Calculated properties

palladium selenide (PdSe₂) in No. 12
functional: r²SCAN
V/N: 20 Å^3/atom
measured: PdSe2 (Pbca): volume 21.20 Å³/atom (diffraction)

tungsten molybdenum sulfide (WMo₂S₆), ultrathin sheet, +1.5% in-plane biaxial strain
functional: PBEsol
electron affinity χ: 4.4 eV

YPd5Al4 in P4/mmm
functional: r²SCAN
remark: doubtful
density of electronic states g(E) within roughly 0.2 eV on either side of the Fermi level: 0.369 states/eV per atom

Sr₂Ni₂Al intermetallic in No. 71
functional: MACE-MPA-0 (machine-learned potential)
lowest zone-centre optic mode frequency (negative when imaginary): 95.04 cm⁻¹